1. antifluorite Mg2Ge, ε_biax = +2% in the (111) plane, all other strains zero: SCAN theoretical band gap 0.31 eV; vs expt.: unstrained Mg2Ge (Fm-3m): band gap = 0.54 eV (polycrystal)
2. Ba3CaO4 (space group Cmmm): TASK theoretical band gap 3.11 eV
3. Co3Pd2Ni3 (space group P3m1): hybrid DFT (HSE06) magnetic moment per atom 1.08 μB/atom
4. Ge2Bi2Se5, free-standing 2D crystal: DFT (LDA) ionization potential (IP) 5.61 eV
5. Fe3Sn (space group P63/mmc): TM theoretical band gap 0.00 eV
6. TiRuRhIn (space group F-43m): hybrid DFT (HSE06) formation enthalpy -0.82 eV atom⁻¹
7. Sb4Te3 (space group R-3m): N12 formation enthalpy -0.08 eV atom⁻¹
8. Zr2CoGe2 (space group C2/m), pressurized to 5 GPa: DFT (r2SCAN) density of electronic states g(E) within roughly 0.2 eV on either side of the Fermi level 0.562 states/eV per atom
9. Be4CdSnS6 (space group P2/m): hybrid DFT (HSE06) (remark: doubtful: it relaxed to a cell whose proportions differ from the given one's by over 8%) theoretical direct gap Eg,dir 1.388 eV
10. KInTe (space group Cmcm): DFT (r2SCAN) lattice parameter a 4.410 angstrom, unit-cell edge length b 18.74 angstrom, length of lattice vector c 5.371 angstrom, volumetric mass density 4.212 g/cm3, mean nearest-neighbour (NN) spacing 3.139 angstrom
11. Ag2MgSnSe2Te2 (space group C2): DFT-PBEsol (remark: doubtful: the gap is so narrow that the bands may be crossed or inverted) theoretical band gap 0.06 eV
12. MnPtPd2 (space group P4/mmm): DFT (LDA) mean atomic volume 13.9 Å^3/atom
13. Zn2SeTe (space group R3m), R3m order with 50% unlike pairs: hybrid DFT (HSE06) lattice parameter a 4.191 angstrom, length of lattice vector c 41.04 angstrom, volumetric mass density 5.382 g/cm3, mean nearest-neighbour (NN) spacing 2.518 angstrom
14. C14H10Cl4FeO2S7 (space group P-1), pressurized to 4 GPa: r2SCAN+D3(BJ) (remark: without LO-TO splitting) ω_max(Γ) 3240 1/cm
15. LaInSe2 (space group R3m): RPA@r2SCAN formation enthalpy -1.44 eV atom⁻¹
16. C12H12S4 (space group P21/c), pressurized to 1 GPa: rVV10 (remark: doubtful: the cell isn't fully relaxed) mean atomic volume 9.6 Å^3/atom; vs expt.: C12H12S4 (P21/c) at ambient pressure: volume = 10.66 Å³/atom (296 K, diffraction)
17. PtPd2Zn6 (space group C2/m), -0.75% biaxial strain in the (001) plane: HISS density of electronic states g(E) within roughly 0.2 eV on either side of the Fermi level 0.198 states/eV per atom, strain energy 0.816 meV per atom, average in-plane stress (σxx + σyy)/2 (tensile > 0) -1.135 GPa
18. LiScZrCoCu2Al3 (space group Pm): hybrid DFT (HSE06) density of electronic states g(E) within roughly 0.2 eV on either side of the Fermi level 0.522 states/eV per atom
19. AlMo5 (space group Cmmm), (010) biaxial strain, ε = +0.75%: DFT (r2SCAN) density of electronic states g(E) within roughly 0.2 eV on either side of the Fermi level 0.795 states/eV per atom, strain energy 1.785 meV per atom, average in-plane stress (σxx + σyy)/2 (tensile > 0) 2.604 GPa
20. CdMnS2 (space group Cm), +1% biaxial strain in the (100) plane: SCAN (remark: doubtful) hole effective mass (harmonic mean over directions) 0.646 m₀
21. Ta3AgAu (space group Fmm2), Fmm2-ordered: hybrid DFT (HSE06) density of electronic states g(E) within roughly 0.4 eV on either side of the Fermi level 0.462 states/eV per atom
22. Cd4Se3Te (space group Cm): mBJ electron effective mass m* 0.17 m₀
23. MoAl4 (space group I4/m): hybrid DFT (HSE06) mean atomic volume 15.1 Å^3/atom
24. SrAgAl3Ga3 (space group P4mm), (100) biaxial strain, ε = -1.5%: hybrid DFT (HSE06) density of electronic states g(E) within roughly 0.2 eV on either side of the Fermi level 0.234 states/eV per atom, strain energy 3.251 meV per atom, average in-plane stress (σxx + σyy)/2 (tensile > 0) -1.748 GPa